Simulation summary

Sn2Si3Ge4C (P3m1), at 2 GPa by DFT (PBE) -> mean atomic volume 21.8 Å³/atom
Sr₂SnFeO₆ (No. 225) by DFT (PBEsol) -> mean atomic volume 12.2 Å³/atom
NbW₃CN₃ (No. 156) by PET-MAD-S 1.6 (machine-learned potential) -> mean atomic volume 10.5 Å³/atom
InAl₂BN₄ (No. 156) by DFT (r2SCAN) -> mean atomic volume 10.6 Å³/atom
NbMo₂ (No. 164) by PET-OMat-S (machine-learned potential) -> mean atomic volume 16.5 Å³/atom
LaIn3 (Pm-3m) by DFT (r2SCAN) -> mean atomic volume 27.1 Å³/atom
Sr2CrReO6 (Fm-3m), +1% biaxial strain in the (001) plane by MACE-MPA-0 (machine-learned potential) -> mean atomic volume 12.6 Å³/atom
SiGe (No. 164) by DFT (PBEsol) -> mean atomic volume 21.4 Å³/atom
ZrWN₂ (No. 123), at 4.5 GPa by PET-OMat-S (machine-learned potential) -> mean atomic volume 11.0 Å³/atom
In₃AlSb₃As (No. 6) by DFT (PBE) -> mean atomic volume 32.9 Å³/atom
AgCuSnBi (No. 156) by DFT (PBE) -> mean atomic volume 23.1 Å³/atom
theta-TaN by LAK -> mean atomic volume 11.1 Å³/atom [measured: volume 10.78 Å³/atom (diffraction)]
B₂NAs (No. 115) by WC -> mean atomic volume 9.5 Å³/atom
AgCu2In (F-43m) by DFT (PBE) -> mean atomic volume 16.1 Å³/atom
AlSb (F-43m) by DFT (PBEsol) -> mean atomic volume 29.1 Å³/atom [measured: volume 28.86 Å³/atom (diffraction)]
TiIrCo₂ (No. 123) by DFT (PBEsol) -> mean atomic volume 12.1 Å³/atom
AgSbZr₂O₆ (No. 123) by DFT (PBE) -> mean atomic volume 14.0 Å³/atom
Ba₃Al₂Si₂ (No. 71), -3% biaxial strain in the (100) plane by DFT (PBE) -> mean atomic volume 30.1 Å³/atom [measured: unstrained Ba3Al2Si2 (Immm): volume 29.86 Å³/atom (diffraction)]
KCrF3 (Pm-3m), at 2 GPa by SevenNet-0 (machine-learned potential) -> mean atomic volume 14.6 Å³/atom [measured: KCrF3 (I4/mcm) at ambient pressure: volume 14.69 Å³/atom (diffraction)]
Sn2ZrGeS4Se4 (C2) by DFT (PBEsol) -> mean atomic volume 28.2 Å³/atom
Pt2S3Se (P3m1) by MACE-MPA-0+D3(BJ) (machine-learned potential) -> mean atomic volume 19.7 Å³/atom
In₃GaP₂As₂ (No. 8), +0.5% uniaxial strain along [010] by DFT (r2SCAN) -> mean atomic volume 25.7 Å³/atom
NaMgAs (No. 129) by revPBE -> mean atomic volume 24.4 Å³/atom [measured: volume 23.26 Å³/atom (diffraction)]
MgZn2O3 (Cm), -1.2% biaxial strain in the (100) plane by DFT (PBEsol) -> mean atomic volume 11.7 Å³/atom